crystal	space group	system	theory	remark	top optical phonon [cm⁻¹]	experiment
kagome FeGe	-	-3.6% uniaxial strain along [1-100]	DFT (r2SCAN)	without LO-TO splitting	331	unstrained FeGe (cubic B20, P213): highest zone-centre phonon = 290 cm⁻¹ (single crystal, far-infrared reflectivity)
tetragonal MgAs<sub>2</sub>	I4<sub>1</sub>22	at 3 GPa	DFT (r2SCAN)	without LO-TO splitting	325	-
tetragonal TaWRu<sub>4</sub>Rh<sub>2</sub>	P4/mmm	-	DFT (PBEsol)	without LO-TO splitting	233	-
orthorhombic Cu<sub>2</sub>CdHfS<sub>2</sub>Se<sub>2</sub>	Fmm2	-	DFT (r2SCAN)	without LO-TO splitting	357	-
cubic MgY<sub>3</sub>O	Pm-3m	-	hybrid DFT (HSE06)	without LO-TO splitting	350	-
orthorhombic RbSc<sub>2</sub>Cl<sub>7</sub>	Cmmm	+3% biaxial strain in the (001) plane, other dimensions held	DFT (PBEsol)	without LO-TO splitting	268	-
MoPt2-type VNi<sub>2</sub>	-	-2.4% biaxial strain in the (001) plane, other dimensions held	hybrid DFT (HSE06)	without LO-TO splitting	312	-
monoclinic YScC	P2/m	+2.4% uniaxial strain along [010]	hybrid DFT (HSE06)	without LO-TO splitting	550	-